When CdZn4Se4Te (space group Cm) is calculated with GGA-PBEsol, the bulk modulus K is 58 GPa. When In1 La1 Lu2 (space group P4/mmm) is calculated with MACE-MPA-0 (machine-learned potential), the bulk modulus K is 46 GPa. When As2 Ge1 O8 Sr1 (space group C2/m) is calculated with HSE06, the bulk modulus K is 71 GPa. When Cu1 Hf1 Nb1 (space group P4/nmm) is calculated with GGA-PBEsol, the bulk modulus K is 150 GPa. We ran GGA-PBEsol on antiperovskite Rb₃OBr and found that its bulk modulus K is 19 GPa. We ran GGA-PBEsol on As1 Cd2 Cl1 I2 Mg1 (space group Pm) and found that its bulk modulus K is 19 GPa. We ran HSE06 on Al3 Ge2 Mg3 Pt1 (space group P6̄2m) and found that its bulk modulus K is 88 GPa. When Sr2CdO3 (space group P-3m1) is calculated with GGA-PBEsol, the bulk modulus K is 107 GPa. We ran LDA on As1 Au1 C1 O1 (space group P2₁/m) and found that its bulk modulus K is 28 GPa. We ran GGA-PBEsol on LaTi2AlC (space group P4/mmm) and found that its bulk modulus K is 104 GPa. When ordered HfTe₂.₅Se₀.₅ (space group Pm) is calculated with rVV10, the bulk modulus K is 38 GPa. We ran GGA-PBEsol on CdHg4STe4 (space group Imm2) and found that its bulk modulus K is 45 GPa. We ran GGA-PBEsol on Al4 Ru5 Ta1 (space group P4/mmm) and found that its bulk modulus K is 228 GPa. When Mg4CuGa (space group I422) is calculated with LDA, the bulk modulus K is 63 GPa. We ran GGA-PBEsol on Ba1 Bi2 Pd1 (space group Cmcm) and found that its bulk modulus K is 55 GPa. When CsCl-type FeSi (at 12 gigapascals) is calculated with r²SCAN, the bulk modulus K is 326 GPa. Experimentally, FeSi (Pm-3m) has a bulk modulus of 225 GPa (powder, experimental equation of state to 67 GPa).